First-principles data

## Fe₂PtNi₂ (space group Cm), +3% biaxial strain parallel to (001), zero out-of-plane strain
PBEsol results
remark: doubtful
energy relative to the unstrained structure: 30.55 meV per atom

## β-lithium aluminide, +0.75% biaxial strain parallel to (001)
revPBE results
V/N: 16.5 A^3/atom

## Ir₃Si (space group Pm3̄m), lattice parameters set to Ni₃Si values
PET-OMat-S (machine-learned potential) results
lowest zone-center optical phonon frequency (negative if imaginary): 165.0 cm^-1

## AgAuIn₂O₄ (space group P6̄m2)
revPBE results
remark: doubtful: it includes the strain energy of another functional's geometry
formation energy: -0.87 eV/atom

## InAlO₃ (space group R3c)
PBE results
calculated electronic band gap: 2.50 eV

## 15R-carborundum
GFN1-xTB (tight binding) results
V/N: 11.8 A^3/atom
observed: SiC (P3m1): volume = 10.35 Å³/atom (diffraction)

## Hf2ZrNbO8 (space group Pmm2), -2.4% biaxial strain in the (010) plane
PBE results
V/N: 10.8 A^3/atom

## InGaY2N4 (space group P-42m), +1.5% biaxial strain in the (100) plane, other dimensions held
SevenNet-0+D3(BJ) (machine-learned potential) results
energy relative to the unstrained structure: 5.278 meV per atom
mean in-plane stress σ∥ (positive = tensile): 3.427 GPa

## CaF2-type nickel disilicide, +2.4% [001] uniaxial strain
PBE results
lowest zone-center optical phonon frequency (negative if imaginary): 294.2 cm^-1

## WNbCrN₃ (space group R32)
SevenNet-l3i5 (machine-learned potential) results
lowest zone-center optical phonon frequency (negative if imaginary): -118.8 cm^-1

## MgZn2O3 (space group I-4m2), +0.5% biaxial strain in the (100) plane
PBEsol results
remark: without LO-TO splitting
highest-frequency Γ mode without LO–TO splitting: 576 cm^-1

## ZrTi3O8 (space group C222), +3% biaxial strain in the (010) plane, other dimensions held
PBE results
calculated minimum direct band gap: 2.129 eV

## Sc₄GaN₅ (space group R3̄m)
PBE results
V/N: 11.1 A^3/atom

## PbZnS₂ (space group R3̄m)
MACE-MPA-0 (machine-learned potential) results
formation energy: -0.46 eV/atom

## 2H-tungsten(IV) selenide, pressurized to 6 GPa
PBE results
calculated electronic band gap: 0.59 eV
observed: WSe2 (2H, P63/mmc) at ambient pressure: band gap = 1.2 eV

## β-zirconium chloronitride, -1.5% biaxial strain parallel to (0001)
PET-OMat-S+D3(BJ) (machine-learned potential) results
energy relative to the unstrained structure: 6.121 meV per atom
mean in-plane stress σ∥ (positive = tensile): -3.916 GPa